Simulation summary

ZnHgMg2Te3S in #8
functional: r²SCAN
volume: 29.9 Å3/atom

CrB-type VB in Cmcm, -2.4% uniaxial strain along [010]
functional: WC
remark: without LO-TO splitting
highest phonon wavenumber at q = 0 (without LO–TO splitting): 798 cm^-1

CuSi in Immm, at 10 GPa
functional: r2SCAN+rVV10
volume: 12.8 Å3/atom

PdRuYSi2 in #119
functional: PET-OMat-S (machine-learned potential)
remark: without LO-TO splitting
highest phonon wavenumber at q = 0 (without LO–TO splitting): 432 cm^-1

CuRh2W in #47
functional: HSE06
B0: 266 GPa

PtCdH6 in #148
functional: PBEsol
isotropic shear modulus μ (Hill approximation): 13.01 GPa
isotropic Young's modulus in the Voigt–Reuss–Hill (VRH) scheme: 34.37 GPa
second-order elastic constant C11: 57.48 GPa
second-order elastic constant C12: 13.52 GPa
second-order elastic constant C13: 16.35 GPa

wurtzite-derived beryllium silicon nitride, biaxially strained by -0.8% in the (001) plane
functional: r²SCAN
ε(0): 8.3

Ti3HfS8 in #166
functional: PET-OMAD-S (machine-learned potential)
formation energy from the elements: -1.40 eV atom⁻¹

Be2Cd2S3Se in #38
functional: r²SCAN
distance from sulfur to the furthest atom in its first coordination sphere: 2.175 Å

GaCoMn2 in #216, biaxially strained by +1.2% in the (001) plane
functional: mBEEF
density of states within about 0.2 eV of the Fermi energy: 0.351 states/eV per atom
average Fermi velocity: 5.048 10⁵ m/s
spin polarisation near the Fermi level: 30.71 %
max. atomic spin moment ms: 3.643 μ_B
strain energy: 1.354 meV atom⁻¹
avg. in-plane stress (+ = tension): 0.707 GPa

Au2CaBaP2 in #12
functional: HSE06
density of states within about 0.4 eV of the Fermi energy: 0.088 states/eV per atom

IrRuMo3Nb3 in #25
functional: PET-OMat-S (machine-learned potential)
B0: 233 GPa

Zr4Sc in #87
functional: TM
density of states within about 0.2 eV of the Fermi energy: 1.480 states/eV per atom

Ag2In in C2/c
functional: r²SCAN
Ag–neighbour distance averaged over the 12 closest atoms: 2.988 Å

zirconium monosulfide in #129, biaxially strained by +2% in the (001) plane
functional: HSE06
remark: doubtful
average Fermi velocity: 5.852 10⁵ m/s
strain energy: 7.620 meV atom⁻¹

Mg4ZnO5 in Immm
functional: rigid-ion Morse (force field)
remark: without LO-TO splitting
highest phonon wavenumber at q = 0 (without LO–TO splitting): 677 cm^-1

silicon carbide in #156, biaxially strained by +3% in the (11-20) plane
functional: PET-OMAD-S (machine-learned potential)
remark: without LO-TO splitting
highest phonon wavenumber at q = 0 (without LO–TO splitting): 849 cm^-1
experiment: unstrained SiC (3C (zinc blende), F-43m): highest zone-centre phonon 797.5 cm⁻¹ (292 K, FTIR reflectance)

GaInV10 in #12, biaxially strained by +2% in the (100) plane
functional: optB88-vdW
density of states within about 0.4 eV of the Fermi energy: 1.103 states/eV per atom
strain energy: 9.749 meV atom⁻¹
avg. in-plane stress (+ = tension): 4.751 GPa

TaAu3S3Te in #160
functional: PBEsol
B0: 38 GPa

LaBiAl2O6 in Imm2, +3% uniaxial strain along [100]
functional: PBEsol
strain energy: 8.839 meV atom⁻¹
σ (uniaxial, tension positive): 8.559 GPa

Be5Pd in F-43m
functional: r²SCAN
ρ(300 K): 23.3 μΩ cm

pyrochlore lutetium titanate in #227, pressurized to 3 GPa
functional: PBEsol
remark: without LO-TO splitting
highest phonon wavenumber at q = 0 (without LO–TO splitting): 800 cm^-1

Mn4AlC in I422
functional: PBEsol
density of states within about 0.2 eV of the Fermi energy: 0.966 states/eV per atom
isotropic shear modulus μ (Hill approximation): 80.04 GPa
isotropic Young's modulus in the Voigt–Reuss–Hill (VRH) scheme: 218.5 GPa
second-order elastic constant C11: 357.1 GPa
second-order elastic constant C12: 269.0 GPa
second-order elastic constant C13: 170.8 GPa

InGeCrF6 in #143, +1.5% axial strain in the [11-20] direction
functional: TASK
net magnetization: 0.33 μB/atom

BaB2PbO6 in #148, ε_biax = +3% in the (10-10) plane, all other strains zero
functional: r²SCAN
remark: without LO-TO splitting
highest phonon wavenumber at q = 0 (without LO–TO splitting): 1180 cm^-1

AlCo7 in #225
functional: HSE06
lowest zone-center optical phonon frequency (negative if imaginary): 139.4 cm^-1

SrAu5 in F-43m
functional: optB88-vdW
remark: doubtful
density of states within about 0.2 eV of the Fermi energy: 0.351 states/eV per atom

Pd3AgCu2 in P-3m1, +3.6% shear strain between [11-20] and [0001]
functional: HSE06
density of states within about 0.2 eV of the Fermi energy: 0.317 states/eV per atom
strain energy: 2.482 meV atom⁻¹
shear component of the stress tensor: 1.584 GPa

Cs2AsBr5 in #107
functional: M06-SX
theoretical VBM–CBM gap: 3.71 eV

Ca3SeC3 in #65
functional: vdW-DF-C09
volume: 20.6 Å3/atom

ZrBa2S2Se2 in #139
functional: HSE06
theoretical smallest valence-to-conduction band gap at the same k-point: 1.207 eV

HgGeF6 in R-3
functional: HSE06
theoretical VBM–CBM gap: 4.88 eV